Simulation summary

| Crystal | Space group | Theory | Result | experiment |
|---|---|---|---|---|
| ScGaS₂ | #166 | HSE06 hybrid DFT | calculated least direct gap 1.70 eV | - |
| Ca₂BN₂(N₃) | #12 | HSE06 hybrid DFT | calculated least direct gap 4.06 eV; density 2.15 g/cm³; energy above competing phases 64 meV/atom | - |
| K2GeO2S | C2/m | HSE06 hybrid DFT | calculated least direct gap 4.29 eV | - |
| LiYAg₂P₂ | #164 | HSE06 hybrid DFT | calculated least direct gap 1.37 eV | - |
| CsK₂Au₃Sb₂ | #166 | HSE06 hybrid DFT | calculated least direct gap 1.49 eV | - |
| InS | #12 | HSE06 hybrid DFT | calculated least direct gap 2.14 eV | InS (β, orthorhombic): smallest direct gap = 2.58 eV |
| NbNBr₂ | #44 | HSE06 hybrid DFT | calculated least direct gap 1.68 eV | - |
| demicheleite-(Cl) (BiSCl) | #62 | HSE06 hybrid DFT | calculated least direct gap 2.60 eV | band gap = 1.89 eV (experimental value quoted from Springer Materials) |
| LiCu₅Be(BF₄)F₁₂ | #2 | HSE06 hybrid DFT | calculated least direct gap 4.65 eV | - |
| ZrO₂ | #60 | HSE06 hybrid DFT | calculated least direct gap 5.97 eV | ZrO2 (monoclinic, P21/c): smallest direct gap = 5.3 eV (electron energy loss spectroscopy) |
| NaTlS | P4/nmm | HSE06 hybrid DFT | calculated least direct gap 1.90 eV | - |
| Zr4O2N3F3 | P1 | HSE06 hybrid DFT | calculated least direct gap 3.97 eV | - |